First-principles data

Within r²SCAN+U, monoclinic Na<sub>3</sub>FeO<sub>3</sub> [Cc] is found to have a net magnetic moment of 0.00 μB per atom.

monoclinic AgSeBr<sub>4</sub> [C2/c] was studied in r²SCAN+rVV10, where its net magnetic moment equals 0.00 μB per atom.

cubic Mn<sub>3</sub>Fe<sub>8</sub>Si<sub>5</sub> [Pm-3m] was studied in r2SCAN, where its net magnetic moment equals 0.00 μB per atom.

Within r2SCAN, BaZnAl [P-6m2] is found to have a net magnetic moment of 0.06 μB per atom.

tetragonal LaCu<sub>2</sub>Sb<sub>2</sub>O<sub>4</sub>Se<sub>2</sub> [I4/mmm] was studied in r²SCAN+rVV10, where its net magnetic moment equals 0.00 μB per atom.

monoclinic Ba<sub>5</sub>IrIn [C2/c] was studied in r2SCAN, where its net magnetic moment equals 0.00 μB per atom.

orthorhombic Mn<sub>3</sub>CoP<sub>2</sub> [Pmc2<sub>1</sub>] was studied in r2SCAN, where its net magnetic moment equals 0.00 μB per atom.

tetragonal Ti<sub>3</sub>Mn [P4/mmm] was studied in r2SCAN, where its net magnetic moment equals 0.00 μB per atom.

Ca2CoPt4Ge3 [P-4m2] was studied in r2SCAN, where its net magnetic moment equals 0.00 μB per atom.

KV(SO4)2 [C2/m] was studied in r²SCAN+U, where its net magnetic moment equals 0.00 μB per atom.

cubic UCu<sub>4</sub>Au [F-43m] was studied in r2SCAN, where its net magnetic moment equals 0.00 μB per atom.

KZrTe2 [R3m] was studied in r²SCAN+rVV10, where its net magnetic moment equals 0.04 μB per atom.

Within r²SCAN+rVV10, monoclinic C<sub>9</sub>H<sub>5</sub>N<sub>2</sub>NiS<sub>2</sub> [C2/c] is found to have a net magnetic moment of 0.00 μB per atom.

Within r2SCAN, SrCuOsO5 [C2/c] is found to have a net magnetic moment of 0.12 μB per atom.

Experiment gives Fe2CuAl (F-43m) a saturation moment per atom of 0.825 μB (polycrystal, 5 K, SQUID magnetometry at 5 T). cubic Fe<sub>2</sub>CuAl [F-43m] was studied in r2SCAN, where its net magnetic moment equals 1.25 μB per atom.

Within r²SCAN+U, orthorhombic K<sub>2</sub>CuCl<sub>2</sub>F<sub>2</sub> [Cmce] is found to have a net magnetic moment of 0.14 μB per atom.